CrTiO2Br2 [Pmm2, orthorhombic], lattice parameters set to TiCrO2Cl2 values by rVV10 → magnetic moment per atom 0.67 μB/atom
K3ClBr2 [P-6m2], P-6m2 order with 19% unlike pairs by PBEsol → formation energy per atom -1.86 eV per atom
Zr2Hf3CN4 [R3m, rhombohedral], lattice parameters set to Hf3Ti2CN4 values by PBE (remark: doubtful) → density of electronic states g(E) within roughly 0.2 eV on either side of the Fermi level 0.289 states/eV per atom
Ga3LiNa2S3Se3 [P31c, trigonal] by PBE → mean atomic volume 20.1 Å^3/atom
Cu3In2AlO6 [C2/m], +4.5% uniaxial strain along [001] by PET-MAD-S 1.6 (machine-learned potential) → elastic strain energy 7.749 meV per atom, uniaxial stress (tension positive) 4.726 GPa
beta-Lu2Si2O7 by r2SCAN+rVV10 → formation energy per atom -3.54 eV per atom
CrBr2 [C2/m, monoclinic], at 3 GPa by PBEsol0 (remark: not the ground state) → maximum site-projected spin moment 3.792 μB
D023 Al3Hf by optB86b-vdW → density of electronic states g(E) within roughly 0.2 eV on either side of the Fermi level 0.290 states/eV per atom
CuPtCo [P3m1, trigonal], (0001)-plane biaxial strain: +1.6% by PBE → density of electronic states g(E) within roughly 0.2 eV on either side of the Fermi level 0.977 states/eV per atom, mean Fermi speed 3.499 10⁵ m/s, spin polarization ratio near the Fermi energy -63.27 %, maximum site-projected spin moment 1.769 μB
GeBiSbSe4, 2D slab by MS2 → E_vac − E_CBM 4.76 eV
boehmite (HAlO2) [Cmc21, orthorhombic], (010)-plane biaxial strain: +0.8% by PBE+D3(BJ) (remark: without LO-TO splitting) → ω_max(Γ) 3071 cm⁻¹; vs observed: unstrained HAlO2 (boehmite, orthorhombic, Cmc21): highest zone-centre phonon = 3290 cm⁻¹ (powder, 300 K, FTIR)
wolframite-type TaScO4, under uniaxial strain of -1.5% in the [100] direction by PBE → lattice parameter along the a axis 4.760 Å, lattice parameter b 5.787 Å, unit cell dimension c 5.175 Å, calculated density 6.754 g/cm^3, average nearest-neighbor distance ⟨dNN⟩ 1.967 Å, shortest Sc–X distance (X in the first shell) 2.087 Å